Cr2OTeI2 [Pmmn], at 1 GPa | rVV10 (remark: doubtful) | largest spin moment on one atom: 1.994 μB
SrTe3 [P-421m], under 0.5 GPa | hybrid DFT (HSE06) | theoretical smallest direct gap: 1.563 eV
MnB2 [P6/mmm] | DFT (PBEsol) | volume: 7 Å³/atom; vs experiment: volume = 7.92 Å³/atom (diffraction)
Sr2Rh4CuSb3 [P-4m2] | SevenNet-l3i5 (machine-learned potential) | elastic constant C44: 28.18 GPa | Poisson's ratio (Hill average): 0.394 | longitudinal speed of sound in a polycrystal: 3.893 km/s | transverse speed of sound in a polycrystal: 1.628 km/s | elastic Debye temperature: 197.5 K